Simulation summary

According to r²SCAN+rVV10, SbS8Cl3 in P-1 has a calculated smallest direct gap of 2.77 eV and a calculated band gap with SOC of 2.72 eV.
According to HSE, Cu2MnAsO6 in P1 has a calculated smallest direct gap of 1.20 eV.
According to HSE, Rb2NdYS4 in P2/m (remark: 4f levels left out) has a calculated smallest direct gap of 3.16 eV.
According to HSE, CuFe2Cl6 in Cc has a calculated smallest direct gap of 1.36 eV.
According to HSE, CrNpO4(OH)2 in P-1 has a calculated smallest direct gap of 1.94 eV.
At the HSE level, Dy4Si3S12 in P21/c (remark: 4f levels left out) shows a calculated smallest direct gap of 3.38 eV.
At the HSE level, ordered TiI2.5Br0.5 in Amm2 shows a calculated smallest direct gap of 2.07 eV and a calculated band gap with SOC of 2.05 eV.
At the r²SCAN level, NaCuHfSeS2 in Cmcm shows a calculated smallest direct gap of 0.70 eV and a calculated band gap with SOC of 0.69 eV.
At the HSE level, C8H26Br6O4S4Te in P-1 shows a calculated smallest direct gap of 3.42 eV, a calculated band gap with SOC of 3.06 eV and a calculated lowest direct bandgap including spin-orbit interaction of 3.09 eV.
According to HSE, SrMg2Bi2 in I4/mmm has a calculated smallest direct gap of 0.59 eV, a calculated band gap with SOC of 0.16 eV and a calculated lowest direct bandgap including spin-orbit interaction of 0.24 eV.
According to HSE, Cs2ThBr4F2 in C2/m has a calculated smallest direct gap of 5.49 eV, a calculated band gap with SOC of 5.28 eV and a calculated lowest direct bandgap including spin-orbit interaction of 5.42 eV.
At the HSE level, Pb2ZnNpO8 in Cmmm shows a calculated smallest direct gap of 2.84 eV.
According to HSE, Ba2AcUO6 in P21/c has a calculated smallest direct gap of 3.89 eV.
According to HSE, La2O2(SeO3) in Pc has a calculated smallest direct gap of 5.00 eV and a calculated band gap with SOC of 4.95 eV.
At the HSE level, LaNbO4 in I41/amd shows a calculated smallest direct gap of 5.84 eV and a calculated band gap with SOC of 5.74 eV. In experiments on LaNbO4 (monoclinic fergusonite, C2/c), the band gap is 4.35 eV (powder, UV-vis diffuse reflectance).
At the HSE level, AlAsO4 in P3121 shows a calculated smallest direct gap of 6.35 eV and a calculated band gap with SOC of 6.28 eV.
According to HSE, Na2NiAlO4 in P2/m has a calculated smallest direct gap of 2.13 eV.
At the HSE level, Lu2MgFeO6 in P-1 shows a calculated smallest direct gap of 2.25 eV.
According to HSE, Sr2PtH6 in Cmce has a calculated smallest direct gap of 2.11 eV, a calculated band gap with SOC of 2.01 eV and a calculated lowest direct bandgap including spin-orbit interaction of 2.06 eV.
At the HSE level, K2Na3AuO4 in C2/m shows a calculated smallest direct gap of 3.60 eV, a calculated band gap with SOC of 3.23 eV and a calculated lowest direct bandgap including spin-orbit interaction of 3.47 eV.
According to HSE, PbZrF6 in Fm-3m has a calculated smallest direct gap of 6.93 eV, a calculated band gap with SOC of 6.26 eV and a calculated lowest direct bandgap including spin-orbit interaction of 6.26 eV.
At the HSE level, BaNiReO6 in C2 shows a calculated smallest direct gap of 2.74 eV and a calculated band gap with SOC of 2.55 eV.
At the HSE level, Nd(BF4)3 in P63/m (remark: 4f levels left out) shows a calculated smallest direct gap of 10.24 eV.
According to HSE, SrAgSF in P4/nmm has a calculated smallest direct gap of 2.32 eV and a calculated band gap with SOC of 2.31 eV.